Calculated properties

rutile TiO2 (P42/mnm), (110) surface, 6.4 Å film; rVV10; electron affinity: 5.2 eV [observed: TiO2 (rutile, P42/mnm): electron affinity = 4 eV (single crystal, derived from Au barrier height, assuming effective mass 9 m0, Au Schottky barrier)]
Si2GeN4 (P21/m), (010) surface, 7.4 Å film; GGA-PBE; electron affinity: 4.7 eV
anti-CdCl2-type Cs2O(11-20) surface, 4.1 Å film; GGA-PBEsol; electron affinity: 1.2 eV [observed: Cs2O (R-3m): electron affinity = 0.6 eV (n-type)]
InGa2As3(010) surface (Imm2), 12.2 Å film; LDA; electron affinity: 4.4 eV
Bi4SSeTe4 (C2/m), freestanding sheet, 2 layers; HSE06@PBE; electron affinity: 4.4 eV
cristobalite-type GeO2(001) surface (P41212), 18.0 Å film; WC; electron affinity: 5.8 eV
InGaAsBi (R3m), (11-20) surface, 11.0 Å film; GGA-PBEsol; electron affinity: 4.1 eV
3C-SiC(110) surface, 6.2 Å film, hydrogen-capped; PBEsol+D3; electron affinity: 2.8 eV
Mg4S3Te(11-20) surface (P3m1), 6.2 Å film; GGA-PBEsol; electron affinity: 3.1 eV
LiInS2, (11-20) film, about 8 Å thick (on the ordered crystal's own axes), with Te for the outermost S; HSE06@PBE; electron affinity: 3.6 eV
SnPtS4 (P2/m), freestanding sheet, 3 layers; LDA; electron affinity: 5.0 eV
WS2, sheet; HSEsol; electron affinity: 3.8 eV
rock-salt LiCl(001) surface, 15.4 Å film; LAK; electron affinity: 0.7 eV
zinc-blende InP(110) surface, 8.4 Å film; GGA-PBE; electron affinity: 4.0 eV [observed: electron affinity = 4.4 eV ((110) face, derived from the photoelectric threshold)]
HfZr2SnSe8 (C2/m), freestanding sheet, 1 layer; LDA; electron affinity: 5.8 eV
MnWO4 (P2/c), (001) surface, 7.5 Å film; GGA-PBE; electron affinity: 4.4 eV
2H-WSSe, freestanding sheet, 3 layers; PBE+D3(BJ) (remark: doubtful); electron affinity: 3.3 eV
Bi2O2Se(101) surface (I4/mmm), 11.2 Å film; GGA-PBE; electron affinity: 3.2 eV
Sb2Se3 (Pnma), freestanding sheet, 1 layer; LDA; electron affinity: 4.6 eV [observed: Sb2Se3 (Pnma): electron affinity = 4.15 eV]
wurtzite AlSb(11-20) surface, 6.5 Å film; RPBE; electron affinity: 4.4 eV [observed: AlSb (zincblende, F-43m): electron affinity = 3.65 eV]
chalcopyrite AgGaSe2(110) surface, 6.3 Å film; GGA-PBEsol; electron affinity: 4.4 eV
wurtzite CdTe (P63mc), (10-10) surface, 15.8 Å film; LDA; electron affinity: 4.5 eV [observed: CdTe (zinc blende, F-43m): electron affinity = 4.3 eV]
ScAgP2S6 (P-31c), freestanding sheet, 1 layer; r²SCAN; electron affinity: 4.1 eV
BiSbSeTe2 (P21/m), freestanding sheet, 2 layers; SCAN; electron affinity: 4.5 eV
Hf3ZrS4Se4 (Pm), freestanding sheet, 1 layer; GGA-PBE; electron affinity: 5.2 eV
PbSn4Se5(100) surface (I4/mmm), 4.2 Å film; r²SCAN; electron affinity: 3.5 eV
Ta2AsP, (11-20) film, about 10 Å thick, with Sb for the outermost As; vdW-DF-cx; electron affinity: 4.3 eV
cuprite Cu2O(111) surface, 9.7 Å film; HSE06; electron affinity: 3.7 eV [observed: Cu2O (cuprite, Pn-3m): electron affinity = 3.2 eV]
LiGaO2 (P4/mmm), (110) surface, 6.4 Å film; RPBE+D3; electron affinity: 4.9 eV
GeBi2Te4 (R-3m), freestanding sheet, 1 layer; r2SCAN+rVV10; electron affinity: 4.2 eV
BiSbSTe2 (R3m), freestanding sheet, 1 layer; LDA+SOC; electron affinity: 4.9 eV
chalcopyrite CuGaSe2(110) surface, 9.9 Å film; GGA-PBEsol; electron affinity: 4.2 eV [observed: CuGaSe2 (I-42d): electron affinity = 4 eV]